Simulation summary

With GGA-PBE, we obtain for neutral Si on the Sn site (Si<sub>Sn</sub>) (next to 4 Sn) in tetragonal Sn<sub>3</sub>Si (#115) (32 atoms per supercell) a mean outward shift of the defect site's first shell of neighbours of -0.172 Å and a largest shift of a host atom of 0.173 Å.
Calculations on the (010) surface of orthorhombic MgSiN2 (Pna21) (6.5 Å film) with LAK (remark: doubtful: it includes the strain energy of another functional's geometry) yield a surface energy of 2.1 J/m2.
With PBE+D3(BJ), we obtain for a 2D slab of rhombohedral BiSbSTe<sub>2</sub> (#160) (number of layers: 3) (remark: doubtful) an electron affinity of 5.4 eV.
Experiment gives bulk LiCl (Fm-3m) a band gap of 9.4 eV. With HSE06@PBE, we obtain for the (110) surface of rock-salt LiCl (Fm-3m) (7.2 Å film) a calculated smallest direct gap of 6.387 eV.
With GGA-PBE, we obtain for the tetragonal PtIrO<sub>4</sub>(100) surface (#113) (thickness t = 9.1 Å) a mean distance to the nearest neighbour of 1.971 Å, a distance between the film's outermost nuclei of 9.004 Å and a shortest distance between two atoms of 1.926 Å.
Calculations on the monoclinic Ga<sub>6</sub>PAs<sub>5</sub>(010) surface (#8) (thickness t = 18.2 Å) with HSE06@PBE yield an electron affinity of 3.8 eV.
With revPBE, we obtain for a substitutional P impurity (P<sub>Si</sub>) in diamond cubic Si (#227) (substitution level 1/32) a substitution energy of 0.3 eV.
With PBEsol+D3(BJ), we obtain for the (001) surface of NaHg (Cmcm) (5.3 Å film) a work function of 2.8 eV.
Calculations on Sn4Se3S5 (Cm) with MACE-MPA-0+D3(BJ) (machine-learned potential) (remark: without LO-TO splitting) yield a top optical phonon of 301 cm-1.
With PBEsol+D3(BJ), we obtain for the tetragonal InAgSe<sub>2</sub>(100) surface (#129) (thickness t = 3.9 Å) (remark: doubtful: it includes the strain energy of another functional's geometry) a surface energy of 0.6 J/m2.
With PBE+U, we obtain for cubic CrK<sub>2</sub>F<sub>6</sub> (#225) a net moment of 0.2 μB/atom.
Calculations on Al substituting for Si (Al<sub>Si</sub>) (site 2 of 2) in monoclinic TiSiO<sub>4</sub> (#3) (substitution level 1/6) with GGA-PBEsol yield a lattice constant a of 5.893 Å, a lattice constant b of 5.365 Å, a lattice constant c of 9.406 Å, a mean distance from the doped site to its 4 nearest neighbours of 1.748 Å and a change in volume per atom of 3.673 %.
With GGA-PBEsol, we obtain for the (110) surface of rock-salt LaSe (Fm-3m) (12.8 Å film) a surface energy of 1.0 J/m2.
With PBE+D3(BJ), we obtain for the rhombohedral RbCsH<sub>2</sub>(11-20) surface (#166) (thickness t = 11.0 Å) a calculated band gap of 2.1 eV.
Calculations on In_{S}× (site 1 of 2) in In₄TeSeS₂ (P3m1, trigonal) (32-atom cell) with PBE+D3(BJ) (remark: doubtful) yield a net spin moment of the cell of 0.415 μB and a largest spin moment on one atom of 0.043 μB.
With PBE+D3(BJ), we obtain for trigonal VMoS<sub>4</sub> (#164) a lattice constant a of 3.143 Å and a lattice constant c of 23.64 Å.